DFT-HSE06 predicts that monoclinic ordered Ge0.625Si0.375 (Pm) (remark: doubtful: the step to a band edge, which was taken from another method's bands, may not hold here) has a calculated band gap of 0.79 eV.
rev-vdW-DF2 gives trigonal GeBi3SbS7 (P3m1) (-2% biaxial strain in the (0001) plane) a calculated band gap of 0.61 eV.
DFT-PBEsol predicts that monoclinic Fe3CoPt3 (Cm) has a calculated band gap of 0.00 eV.
revPBE gives RuCo2Ni (Pmm2) a calculated band gap of 0.00 eV.
DFT-r2SCAN predicts that rhombohedral LaAlO3 (R-3c) has a calculated band gap of 4.40 eV. In the lab, it shows a band gap of 5.6 eV (single crystal, optical measurement).
PBEsol+D3(BJ) gives monoclinic In2GeSiO7 (Cm) (-0.75% biaxial strain in the (100) plane) a calculated band gap of 2.20 eV.
HSE06@PBE predicts that orthorhombic GeHf3O8 (Pmmm) has a calculated band gap of 3.13 eV.
PBE+U predicts that thortveitite-type Mg2As2O7 has a calculated band gap of 3.00 eV.
AM05 predicts that MnP-type NiSi (+1% uniaxial strain along [010]) has a calculated band gap of 0.00 eV. In experiments on unstrained NiSi (Pnma), the band gap is 0 eV (a metal, no gap).
DFT-HSE06 predicts that YSc2InN4 (R-3m) (-2.4% uniaxial strain along [0001]) has a calculated band gap of 1.75 eV.
DFT-r2SCAN predicts that monoclinic Cs5RbI6 (P2/m) has a calculated band gap of 4.25 eV.
HSE06@PBE predicts that α-GeSe (Pnma) has a calculated band gap of 1.15 eV. Experiment gives GeSe (Pnma) a band gap of 1.0 eV (single crystal, optical absorption).
HSE06@PBE predicts that Ta2O5 (Cmmm) has a calculated band gap of 3.97 eV. In experiments on Ta2O5 (orthorhombic), the band gap is 4.1 eV.
DFT-PBE predicts that trigonal ordered Cd0.25Zn0.75S0.5Se0.5 (P3m1) has a calculated band gap of 0.72 eV.
WC gives tetragonal LiAgIn2Se4 (I-4) a calculated band gap of 0.75 eV.
HSE06@PBE predicts that monoclinic Sn2HfGeN4 (Cm) (+2.25% uniaxial strain along [100], other dimensions held) has a calculated band gap of 2.00 eV.
DFT-PBEsol predicts that monoclinic In2Ga3AlN6 (Cm) (-3% biaxial strain in the (001) plane) has a calculated band gap of 1.02 eV.
DFT-PBE gives Sb4Se3Te3 (C2/m) a calculated band gap of 0.00 eV. Measurements on Sb2Se1.5Te1.5 (alloy) find an optical gap of 0.09 eV (optical properties).
TASK gives trigonal ordered Cd0.5Zn0.5S0.5Se0.5 (P3m1) (+1.5% biaxial strain in the (0001) plane, other dimensions held) a calculated band gap of 2.27 eV. Experimentally, Cd0.5Zn0.5S0.5Se0.5 (wurtzite, P63mc) has a band gap of 2.45 eV (film, 300 K, optical transmission).
DFT-HSE06 gives 2H-WSe2 (P63/mmc) (at 1.5 GPa) a calculated band gap of 1.21 eV. Experiment gives WSe2 (2H, P63/mmc) at ambient pressure a band gap of 1.3 eV (time-resolved ARPES).
HSE03 gives a two-dimensional crystal of ordered GaTeCl0.5I0.5 (+3% biaxial strain in its plane) a calculated band gap of 2.33 eV.
HSE06@PBE gives orthorhombic HfSn2SiO8 (Cmm2) (-2.25% uniaxial strain along [010], other dimensions held) a calculated band gap of 3.93 eV.
DFT-HSE06 gives trigonal MgSiN2 (P3m1) (on the lattice of MgGeN2) a calculated band gap of 2.09 eV. Experiment gives unstrained MgSiN2 (wurtzite-type superstructure, orthorhombic, Pna21) a band gap of 5.6 eV (powder, X-ray absorption and emission spectroscopy).
GW (G0W0 from PBEsol) gives orthorhombic SrTiO3 (Amm2) (+2% biaxial strain in the (010) plane, other dimensions held) a calculated band gap of 3.84 eV. Experimentally, unstrained SrTiO3 (perovskite, Pm-3m) has a band gap of 3.25 eV (indirect).
DFT (LDA) gives trigonal ordered Ga0.75Al0.25Sb (P3m1) a calculated band gap of 0.16 eV.
GW (G0W0 from PBE) gives wurtzite BeSe (P63mc) (-1.5% biaxial strain in the (0001) plane) a calculated band gap of 4.19 eV. Experimentally, unstrained BeSe (adamantine, F-43m) has a band gap of 4.3 eV (300 K).
DFT-HSE06 gives Cd3ZnSe3Te (P3m1) a calculated band gap of 1.52 eV.
PBE+D3 gives GaBNP (P3m1) a calculated band gap of 0.50 eV.
r2SCAN+rVV10 gives rhombohedral Li2NbBiO6 (R3) (-2.4% uniaxial strain along [1-100]) a calculated band gap of 1.86 eV.
HSE06@PBE predicts that rhombohedral ordered AlAs0.5Sb0.5 (R3m) (-4.5% uniaxial strain along [0001], other dimensions held) has a calculated band gap of 1.16 eV.
DFT-r2SCAN predicts that ZrSi5N8 (I-4) (+1.5% biaxial strain in the (001) plane) has a calculated band gap of 3.88 eV.
DFT-PBEsol gives cubic Tl2SiF6 (Fm-3m) a calculated band gap of 4.78 eV.